hybrid DFT (HSE06) predicts that ordered PbCd<sub>0.5</sub>Zn<sub>0.5</sub>Se<sub>2</sub> (Pm, #6) has a lattice parameter along the a axis of 6.630 Å, a lattice constant b of 4.216 Å, a c-axis lattice parameter of 9.194 Å, a calculated density of 5.869 g/cm^3, an average nearest-neighbor distance of 2.613 Å and a lattice angle β of the conventional cell of 90.56 degrees.
DFT (r2SCAN) predicts that Zr3Co2Cu (P4/mmm) (+0.5% biaxial strain in the (001) plane) has a lattice parameter along the a axis of 3.216 Å, a c-axis lattice parameter of 9.488 Å, a calculated density of 7.703 g/cm^3, an average nearest-neighbor distance of 2.758 Å, a shortest Co–X distance (X in the first shell) of 2.743 Å and a maximum first-shell bond length around cobalt of 3.216 Å.
DFT (r2SCAN) predicts that Ba4Ta2O9 (P63/m) (+2.4% uniaxial strain along [1-100]) has a lattice parameter along the a axis of 6.194 Å, a c-axis lattice parameter of 16.38 Å, a calculated density of 6.547 g/cm^3, an average nearest-neighbor distance of 2.152 Å, a shortest Ta–X distance (X in the first shell) of 1.892 Å and a maximum first-shell bond length around tantalum of 1.898 Å. When unstrained Ba4Ta2O9 (P63/m) is measured, a = 6.189, c = 16.128 Å (diffraction).
DFT (r2SCAN) predicts that CsSnI<sub>2</sub>Br (Pmmm, #47) (optimization started from an orthorhombic Pmmm cell) has a lattice parameter along the a axis of 4.576 Å, a lattice constant b of 5.756 Å, a c-axis lattice parameter of 8.405 Å, a calculated density of 4.390 g/cm^3, an average nearest-neighbor distance of 3.268 Å and a smallest separation between any tin atom and another atom of 2.878 Å.
r2SCAN+D3(BJ) gives SnPt<sub>2</sub>Se<sub>6</sub> (C2/m, #12) (uniaxial strain ∥ [010]: +1%) a lattice parameter along the a axis of 11.76 Å, a lattice constant b of 3.784 Å, a c-axis lattice parameter of 10.32 Å, a calculated density of 7.735 g/cm^3, an average nearest-neighbor distance of 2.529 Å and a shortest Pt–X distance (X in the first shell) of 2.500 Å.
DFT (r2SCAN) predicts that Sc<sub>3</sub>Y<sub>2</sub>Ga<sub>2</sub>N<sub>7</sub> (R3m, #160) (at p = 12 GPa) has a lattice parameter along the a axis of 3.179 Å, a c-axis lattice parameter of 53.47 Å, a calculated density of 5.856 g/cm^3, an average nearest-neighbor distance of 2.211 Å, a shortest Y–X distance (X in the first shell) of 2.311 Å and a maximum first-shell bond length around yttrium of 2.336 Å.
DFT (r2SCAN) predicts that AgAuCu<sub>4</sub> (C2/m, #12) has a lattice parameter along the a axis of 11.51 Å, a lattice constant b of 3.678 Å, a c-axis lattice parameter of 7.668 Å, a calculated density of 11.44 g/cm^3, an average nearest-neighbor distance of 2.598 Å and a lattice angle β of the conventional cell of 90.03 degrees.
hybrid DFT (HSE06) gives B4 magnesium selenide (uniaxial strain ∥ [11-20]: -2.25%) a lattice parameter along the a axis of 4.228 Å, a c-axis lattice parameter of 6.845 Å, a calculated density of 3.289 g/cm^3, an average nearest-neighbor distance of 2.562 Å, a shortest Se–X distance (X in the first shell) of 2.562 Å and a maximum first-shell bond length around selenium of 2.578 Å. When unstrained MgSe (hexagonal, P63mc) is measured, a = 4.145, c = 6.723 Å. When unstrained MgSe (rock salt, Fm-3m) is measured, the density is 4.2 g/cm³.
hybrid DFT (HSE06) predicts that Na<sub>2</sub>AuGaF<sub>6</sub> (C2/m, #12) ((100) biaxial strain, ε = -0.5%) has a lattice parameter along the a axis of 7.060 Å, a lattice constant b of 8.754 Å, a c-axis lattice parameter of 5.515 Å, a calculated density of 4.808 g/cm^3, an average nearest-neighbor distance of 1.989 Å and a shortest Na–X distance (X in the first shell) of 2.265 Å.
DFT (r2SCAN) predicts that ordered YAs<sub>0.5</sub>Sb<sub>0.5</sub> (R-3m, #166) has a lattice parameter along the a axis of 4.239 Å, a c-axis lattice parameter of 20.99 Å, a calculated density of 5.713 g/cm^3 and an average nearest-neighbor distance of 2.975 Å.
DFT (r2SCAN) predicts that Sc3In3SnSe8 (R-3m) has a lattice parameter along the a axis of 7.868 Å, a c-axis lattice parameter of 22.71 Å, a calculated density of 5.032 g/cm^3, an average nearest-neighbor distance of 2.823 Å, a shortest In–X distance (X in the first shell) of 3.205 Å and a maximum first-shell bond length around indium of 3.216 Å.
DFT (r2SCAN) predicts that MoCo<sub>5</sub> (Cmmm, #65) ((100) biaxial strain, ε = -1.5%) has a lattice parameter along the a axis of 3.585 Å, a lattice constant b of 10.77 Å, a c-axis lattice parameter of 3.480 Å, a calculated density of 9.655 g/cm^3, an average nearest-neighbor distance of 2.443 Å and a shortest Mo–X distance (X in the first shell) of 2.498 Å.